gamma-TiCu in P4/nmm, tetragonal, [100], [001] shear strain component = +1.5% by r²SCAN => avg. NN distance r$_{NN}$ 2.566 Å, shortest bond length from Cu to its first coordination sphere 2.523 Å, d$_{max}$ from Cu to its first coordination shell 2.716 Å
Cs2ThPbS4 in P2/m by MACE-MPA-0+D3(BJ) (machine-learned potential) => bulk modulus B 37 GPa
MgZn$_2$SbAs in C2/m, monoclinic by r²SCAN => density of states within about 0.4 eV of the Fermi energy 0.078 states/eV per atom
Zr3VC2N2 in P-6m2 by r²SCAN => mass density 6.834 g/cm3, avg. NN distance r$_{NN}$ 2.225 Å, unit-cell edge length a 3.159 Å, cell parameter along the c axis 10.59 Å, mean bond length between the V site and its 6 nearest neighbours 2.118 Å
LiFeSn2O6 in R3 by vdW-DF-cx+U (remark: not the ground state) => calculated energy band gap 2.3 eV
Cd2Hg2SSe2Te in C2 by PBEsol => volume per atom 29 Å³ per atom
SrIrAl4Si2 in P4/mmm by r2SCAN+SOC => density of states within about 0.2 eV of the Fermi energy 0.210 states/eV per atom
silver tetrachloroaurate in C2/c, monoclinic, under biaxial strain of +2% in the (001) plane by r2SCAN+D3(BJ) => unit-cell edge length a 12.67 Å, b-axis lattice constant 4.149 Å, cell parameter along the c axis 12.90 Å, mass density 5.023 g/cm3, avg. NN distance r$_{NN}$ 2.372 Å, shortest bond length from Au to its first coordination sphere 2.306 Å [experiment: AgAuCl4 (C2/c): b = 4.101 Å (on the paper's own axes)]
Ba2HgO2Cl2 in C2/m by LDA => calculated direct gap E$_g$,dir 3.792 eV
BaZrAs$_2$O$_8$ in C2/m, monoclinic by HSE06 => volume per atom 16 Å³ per atom
D022 tantalum trialuminide by OFR2 => density of states within about 0.2 eV of the Fermi energy 0.160 states/eV per atom, average Fermi velocity 3.234 10⁵ m/s
In$_3$Al$_2$As$_5$ in R3m, rhombohedral, external pressure of 4 GPa by r²SCAN => minimum optical phonon frequency ω$_{min}$ at the Γ point (imaginary modes negative) 32.99 cm^-1
Mg$_3$Cd$_3$Se$_5$Te in P3m1, trigonal, uniaxial strain ε = -0.8% along [0001] by DD-RSH-CAM => calculated direct gap E$_g$,dir 1.928 eV
MgZr$_2$O$_5$ in Cmcm, orthorhombic by r²SCAN (remark: doubtful) => direction-averaged hole mass m$_h$ (harmonic mean) 1.205 m₀
hexagonal perovskite Ba$_5$Ta$_4$O$_{15}$, under biaxial strain of +1% in the (0001) plane by r²SCAN => unit-cell edge length a 5.858 Å, cell parameter along the c axis 11.76 Å, mass density 7.841 g/cm3, avg. NN distance r$_{NN}$ 2.100 Å, shortest bond length from Ba to its first coordination sphere 2.688 Å, d$_{max}$ from Ba to its first coordination shell 3.009 Å [experiment: unstrained Ba5Ta4O15 (Ba5Ta4O15 type, P-3m1): a = 5.79, c = 11.75 Å]
Mo$_5$RhAl$_2$ in P-4m2, tetragonal by SevenNet-0 (machine-learned potential) => volume per atom 15 Å³ per atom
iron distannide in Fmmm, orthorhombic by PBEsol+SOC => calculated energy band gap 0.0 eV
GaAl$_3$As$_2$Bi$_2$ in P3m1, trigonal by LAK => calculated energy band gap 0.0 eV
Pd$_2$AuZn$_3$ in P4/mmm, tetragonal, external pressure of 5 GPa by r²SCAN => density of states within about 0.2 eV of the Fermi energy 0.277 states/eV per atom
Zn5S2SeTe2 in R3m by PBEsol => volume per atom 23 Å³ per atom
BaCuAs in P-6m2 by r²SCAN => ΔH$_f$ -0.9 eV atom⁻¹
Zr$_4$STe$_7$ in P3m1, trigonal by r2SCAN+rVV10 => second-order elastic constant C$_{44}$ 7.16 GPa, Poisson's ratio ν$_H$ in the Hill approximation 0.281
CaCu in Pm-3m, cubic by PET-OMat-S (machine-learned potential) (remark: without LO-TO splitting) => top zone-centre optical mode 157 cm^-1
CsVOBrCl$_3$ in P1, triclinic by r²SCAN (remark: without LO-TO splitting) => top zone-centre optical mode 1064 cm^-1